PBEsol gives Co7RhNi2 (P3m1) a volume of 11 Å³/atom.

HSE06 gives Zr5Se4 (I4/m, No. 87) a volume of 22 Å³/atom.

PBEsol predicts that Cr4NiGaC2 (P-6m2, No. 187) (-0.75% [11-20] uniaxial strain) has a volume of 10 Å³/atom.

SevenNet-l3i5 (machine-learned potential) predicts that ScGaAl2N4 (Cm, No. 8) has a volume of 12 Å³/atom.

EAM (force field) predicts that Co3Ni7 (Amm2, No. 38) (+1% [100] uniaxial strain) has a volume of 12 Å³/atom.

r2SCAN predicts that Al5As3Se3 (Pmm2, No. 25) has a volume of 24 Å³/atom.

Experimentally, C8H10 (P21/c) at ambient pressure has a volume of 9.18 Å³/atom (160 K, diffraction). rVV10 gives C8H10 (P21/c) (at 1 GPa) a volume of 8 Å³/atom.

SevenNet-0+D3(BJ) (machine-learned potential) predicts that Al2SnO5 (Pnnm, No. 58) has a volume of 13 Å³/atom.

As measured, Cs3AsO4 (Pnma) has a volume of 23.30 Å³/atom (diffraction). PBEsol gives Cs3AsO4 (Imm2, No. 44) a volume of 24 Å³/atom.

Experiment gives unstrained ZrS (P4/nmm) a volume of 19.88 Å³/atom (diffraction). MACE-MPA-0 (machine-learned potential) predicts that ZrS (P4/nmm) (-2% uniaxial strain along [100]) has a volume of 18 Å³/atom.

LDA gives TiMo2Cu (P4mm, No. 99) a volume of 14 Å³/atom.

r2SCAN+D3(BJ) gives InSbSeTe2 (R3m, No. 160) (under 6 GPa) a volume of 27 Å³/atom.